DFT results

Calculations on W2TeSe3 (R3m) with r2SCAN meta-GGA yield a bulk modulus of 32 GPa.
Calculations on Co₅SiB₂ (I4/mcm) with r2SCAN meta-GGA yield a bulk modulus of 247 GPa.
Calculations on InCa₄TlLi₂O₈ (P2) with r2SCAN+rVV10 yield a bulk modulus of 116 GPa.
With r2SCAN meta-GGA, we obtain for Al₇Ag₅Ba (Imm2) a bulk modulus of 79 GPa.
Calculations on MoLa₆Sb₂ (P6̄2m) with r2SCAN meta-GGA yield a bulk modulus of 45 GPa.
With r2SCAN+rVV10, we obtain for P₃N₃F₆ (Pnma) a bulk modulus of 14 GPa.
Calculations on Li7CuCl8 (Fm-3m) with r2SCAN meta-GGA yield a bulk modulus of 38 GPa.
Calculations on WMgO₄ (Cmmm) with r2SCAN+U yield a bulk modulus of 156 GPa. Experimentally, WMgO4 (P2/c) has a bulk modulus of 144 GPa (single crystal, high-pressure single-crystal diffraction of Macavei and Schulz).